First-principles data

In2AlSe2P2 (No. 12) was studied in HSE06, where its formation energy from the elements equals -0.2 eV/atom.
Within DD-PBE0, β-cristobalite SiO2 (I-42d) is found to have a theoretical lowest direct band-gap energy E_dir of 10.44 eV. As measured, SiO2 (P42/mnm) has an optical gap of 8.75 eV (single crystal, 290 K, optical absorption threshold).
TaAg3S3Te (No. 160) was studied in PET-MAD-S 1.6 (machine-learned potential), where its formation energy from the elements equals -0.5 eV/atom.
Within PBEsol, rocksalt SrO (No. 225) is found to have a static relative permittivity of 19. When it is measured, the static permittivity is 13.
Within DD-r2SCANH+SOC, tetragonal VLaO4 (No. 141) (under 1.5 GPa pressure) is found to have a theoretical lowest direct band-gap energy E_dir of 5.708 eV.
Within BLYP, AlTa (No. 129) is found to have a near-Fermi-level density of states (DOS, window half-width ≈ 0.2 eV) of 0.595 states/eV per atom and a Fermi velocity averaged over the Fermi surface of 4.695 10⁵ m/s.
Within r2SCAN, CdHgC4N4S4 (No. 82) (-1.5% uniaxial deformation along [100]) (remark: doubtful: two programs disagree under PBEsol) is found to have a lattice parameter c of 4.280 Å. In the lab, unstrained CdHgC4N4S4 (tetragonal, I-4) shows c = 4.22 Å.
Ruddlesden–Popper Ti3Sr4O10 ((110) plane strained biaxially by +1.6%) was studied in MACE-MPA-0 (machine-learned potential), where its volume per atom equals 13 A^3/atom.
Within LDA, PbSe2 (I4/mcm) (+1.5% uniaxial strain along [100]) (remark: without LO-TO splitting) is found to have an ω_max(Γ) of 260 cm⁻¹.
AgNi2AlO4 (I-42m) (+2.4% biaxial strain in the (110) plane) was studied in HSE06, where its net magnetic moment μ equals 0.5 μB per atom.
Ag2SrSiSTe3 (No. 8) was studied in r2SCAN+rVV10 (remark: doubtful: it relaxed to a cell whose proportions differ from the given one's by over 8%), where its average electron effective mass equals 0.47 m_e.
Within PBEsol, CrN (P63mc) is found to have a wavenumber of the lowest-lying optical phonon at the Brillouin zone centre (negative if imaginary) of -43.80 cm⁻¹.
Zn3PdBa (No. 107) was studied in vdW-DF, where its near-Fermi-level density of states (DOS, window half-width ≈ 0.2 eV) equals 0.502 states/eV per atom.
cubic SrCl2 (-2.4% axial strain along [110] at fixed cross-section) was studied in HISS+SOC, where its theoretical bandgap equals 7.4 eV. Experiment gives unstrained SrCl2 (Fm-3m) a band gap of 7.5 eV (Cl K and L2).
2H-CuYO2 was studied in HSE06, where its energy at which optical absorption first reaches 10 per micrometre equals 4.168 eV, its reflectance at 589 nm equals 11.22 %, its RI at 589 nm equals 2.007, its absorption index k at 589 nm equals 0.000 and its RI at 193 nm equals 1.642.
Within r2SCAN, InNaS2 (No. 160) is found to have a lattice thermal conductivity at 300 K, averaged over x, y and z of 2.860 W/m·K, a lattice thermal conductivity perpendicular to the c axis at 300 K of 3.387 W/m·K, a lattice thermal conductivity κL along c at 300 K of 1.806 W/m·K and an average lattice thermal conductivity of the isotopically pure crystal at 300 K of 2.863 W/m·K.